First-principles data

[r²SCAN+rVV10] rhombohedral KNbS2 [R3m]: density = 4.10 g/cm³, formation energy with respect to competing phases = -23 meV atom⁻¹, cohesive energy of the solid = 4.89 eV atom⁻¹
[r²SCAN+rVV10] tetragonal MgCdIn2 [I4/mmm]: enthalpy of formation = -0.05 eV atom⁻¹
[r²SCAN+rVV10] tetragonal LiZnGe2N4 [I-4]: plasma energy along the a direction = 1.59 eV, intraband plasma frequency for b-axis polarisation = 1.59 eV, ħω_p,c = 1.59 eV, maximum plasma frequency over all directions = 1.59 eV
[DFT (r2SCAN)] triclinic BaTi6O13(11-2) [P-1]: surface energy per unit area = 0.79 J m⁻²
[r²SCAN+U] rhombohedral ZnNi17O18(SeO3)2 [R-3m]: enthalpy of formation = -1.15 eV atom⁻¹
[DFT (r2SCAN)] TiVOs6B16 [R3m]: atomic volume = 8.9 A^3/atom
[DFT (r2SCAN)] Zr7B2N6 [P-3m1], (10-13) surface: surface energy per unit area = 2.06 J m⁻²
[r²SCAN+rVV10] LaSnTe [P4/nmm]: enthalpy of formation = -1.27 eV atom⁻¹
[DFT (r2SCAN)] monoclinic Bi2Ti2O7(010) [Cc]: surface energy per unit area = 0.91 J m⁻²
[optB86b-vdW] trigonal PoSe3 [P-3m1]: enthalpy of formation = -0.04 eV atom⁻¹
[DFT (r2SCAN)] tetragonal NiSc6N4 [I4/mmm]: compression modulus = 161 GPa
[DFT (r2SCAN)] tetragonal Ta4CoSi [P4/nbm]: enthalpy of formation = -0.45 eV atom⁻¹
[r²SCAN+U] monoclinic CdMn7In16O32 [C2]: compression modulus = 156 GPa
[DFT (r2SCAN)] MoPt2-type WPt2: compression modulus = 316 GPa
[DFT (r2SCAN)] orthorhombic SnIBr [Pnma]: enthalpy of formation = -0.69 eV atom⁻¹
[strained cells' levels (r²SCAN, without spin-orbit coupling)] orthorhombic Sr2ZnAs2 [Ibam], temperature: 600, bands: hse06, carriers: holes, doping: 19: deformation potential constant for holes = 1.4 eV
[r²SCAN+U] orthorhombic KCuO2 [Cmcm]: density = 2.86 g/cm³, formation energy with respect to competing phases = 78 meV atom⁻¹
[r²SCAN+rVV10] RbCu2NbTe4 [Ama2]: enthalpy of formation = -0.56 eV atom⁻¹
[r²SCANh] SnWO4 [P213] (remark: without LO-TO splitting): highest-frequency Γ mode without LO–TO splitting = 992 cm⁻¹ [observed: highest zone-centre phonon 955.8 cm⁻¹ (Raman and infrared spectroscopy)]
[r²SCAN+U] triclinic MgMoO4 [P-1]: magnetic moment = 0.00 μ_B/atom
[hybrid DFT (HSE06)] orthorhombic LiAl2NbN4 [Pmn2_1]: theoretical E_g (direct) = 4.38 eV
[DFT (r2SCAN)] rhombohedral CaOs3PdSb12 [R-3]: atomic volume = 24.3 A^3/atom
[Ziman's formula (on r²SCAN's electron-phonon coupling, with PBEsol's spin-orbit correction)] Ir4Zn3Al [Im-3m], spin-orbit: if heavy: d ln ρ_e-ph/dT at room temperature (r2SCAN, SOC-corrected where applicable) = 0.352 % per K
[AMSET (on r²SCAN's bands)] orthorhombic perovskite LaInO3, wavelength: 193, thickness: 2000, diameter: 80, bias: 5, gap: HSE06, bands: semilocal: electron drift mobility in the photodiode = 50.0 cm2/V·s, hole drift mobility in the photodiode = 10.8 cm2/V·s
[DFT (r2SCAN)] orthorhombic Rb2O2 [Immm]: density = 3.81 g/cm³, formation energy with respect to competing phases = -93 meV atom⁻¹, cohesive energy of the solid = 2.92 eV atom⁻¹ [observed: density 3.6 g/cm³]
[r²SCAN+rVV10] orthorhombic Sn3TeS5 [I2_12_12_1]: atomic volume = 29.5 A^3/atom
[r²SCAN+rVV10] tetragonal Li2CaSnS4(103) [I-42m] (remark: perhaps lowered by a distortion): surface energy per unit area = 0.63 J m⁻²
[DFT (r2SCAN)] orthorhombic Sr7LaPt2(110) [Cmmm]: surface energy per unit area = 0.37 J m⁻²
[TASK] rhombohedral CsInGe2I6 [R3]: theoretical E_gap = 1.36 eV
[DFT (r2SCAN)] hexagonal Zr5Ge3 [P6_3/mcm]: enthalpy of formation = -0.87 eV atom⁻¹
[r²SCAN+rVV10] TiNiSb [P63mc]: atomic volume = 16.8 A^3/atom [observed: TiNiSb (F-43m): volume 16.87 Å³/atom (diffraction)]
[DFT (r2SCAN)] hexagonal DyTa3S6(0001) [P6_322] (remark: may be polar): surface energy per unit area = 1.34 J m⁻²